scheelite-type CrLuO4; r2SCAN+U; theoretical density 7.17 g cm⁻³; signed distance to the hull of all other phases (positive above) 7 meV atom⁻¹
Al9N9Sr19(60-1) slab (C2/m, monoclinic); r2SCAN+rVV10; γ_surf 0.80 J m-2
viitaniemiite (AlCaF2HNaO5P); r2SCAN+U ΔSCF, scaled to measurement; predicted lowest Ce³⁺ 4f → 5d excitation energy 3.97 eV
Cs2Mg3P4Sn (P-3m1, trigonal); HSE; calculated direct gap Eg^dir 1.32 eV; theoretical density 3.46 g cm⁻³
O20P4V3W (P2, monoclinic); r2SCAN+rVV10; V/N 11.0 Å3/atom
Bi4Cu3Tm3 (I-43d, cubic); HSE (remark: 4f levels left out); calculated direct gap Eg^dir 0.80 eV
La4Te3S (R-3m); r2SCAN+rVV10; calculated energy band gap 0.00 eV
Mg2C3 (Pnnm); r²SCAN; bulk modulus K 96 GPa [measured: Mg2C3 (C2/m): bulk modulus 103 GPa (powder, X-ray diffraction in a diamond anvil cell)]
Co15Ge16Mg16Pb (I-42m, tetragonal); r²SCAN; enthalpy of formation -0.15 eV per atom
mitrofanovite Pt3Te4 (R-3m); r2SCAN+rVV10; theoretical density 10.94 g cm⁻³; signed distance to the hull of all other phases (positive above) -6 meV atom⁻¹; E_coh 4.42 eV per atom; DOS at EF 0.29 per eV per atom
ErFe9Ti2 (R-3m, rhombohedral); r²SCAN (remark: 4f moments left out); maximum local magnetic moment 2.65 Bohr magnetons; Js 1.24 T; abs((N_↑ − N_↓)/(N_↑ + N_↓)) at EF 32 %
Ti3TaN2 (Cmcm); HSE; calculated energy band gap 0.00 eV
alpha-titanium(10-11) slab; r²SCAN; E_ads(H) from r2SCAN -1.29 eV
AgGe3Te4 (Pm, monoclinic), neutral point defect V_Te, Te-rich; r²SCAN; formation enthalpy 1.17 eV
NZr2(211) slab (P42/mnm, tetragonal); r2SCAN+rVV10; γ_surf 2.44 J m-2
Al4LaMg8 (I4/mmm, tetragonal); r²SCAN; enthalpy of formation -0.12 eV per atom
Cu7O32RuV8 (P1, triclinic); r2SCAN+U+rVV10; shear modulus μ 47 GPa; E 121 GPa
Nb8O11Sr2 (I4/mmm, tetragonal), point defect He_i; r²SCAN; binding energy of a single interstitial He atom -1.27 eV; relaxation volume Ω_rel of an interstitial helium atom 4.3 Å^3; change in total cell magnetisation on addition of one helium atom 0.00 Bohr magnetons
orthorhombic perovskite calcium hafnate; r²SCAN; theoretical density 6.98 g cm⁻³; signed distance to the hull of all other phases (positive above) -38 meV atom⁻¹; E_coh 7.05 eV per atom
AsGaSZn (R3m, rhombohedral); DD-RSH-CAM with spin-orbit coupling; calculated DD-RSH-CAM Eg(min. direct) − Eg(fundamental) 0.00 eV
PtRu5 (Cmmm, orthorhombic); r²SCAN; enthalpy of formation 0.06 eV per atom
AgSn2Te3 (P-3m1); r2SCAN+rVV10; theoretical density 7.04 g cm⁻³; signed distance to the hull of all other phases (positive above) 10 meV atom⁻¹; E_coh 3.16 eV per atom; DOS at EF 0.39 per eV per atom
barium tetratitanate (Pmmn, orthorhombic), neutral point defect V_O; r²SCAN; change in total cell magnetization due to one vacancy 0.00 Bohr magnetons
Zr2NiGe (P21/m), (012) surface, no spin; r²SCAN; γ_surf 1.55 J m-2
CaP2Rh3 (C2/m, monoclinic); r²SCAN; enthalpy of formation -1.01 eV per atom
CoMnP2 (Pmc21, orthorhombic); r²SCAN; bulk modulus K 164 GPa
Al9CaMn3 (C2/m, monoclinic); r²SCAN; V/N 16.0 Å3/atom
BaGe3O4 (P-62c, hexagonal); DD-r2SCANH with spin-orbit coupling; calculated energy band gap 3.75 eV
AlBi2ClS4 (C2/m, monoclinic); HSE06+D3; V/N 20.9 Å3/atom
CuCd2GaTe4 (I-42m); HSE; calculated direct gap Eg^dir 1.32 eV; calculated energy gap including spin-orbit interaction 1.05 eV; theoretical density 5.74 g cm⁻³; signed distance to the hull of all other phases (positive above) 21 meV atom⁻¹
Ca7FO17Si4Ta (Pc, monoclinic); r²SCAN; magnetic moment per atom 0.00 Bohr magnetons per atom
Mg2HfIr3 (Cmmm), (001) surface; r²SCAN; γ_surf 2.12 J m-2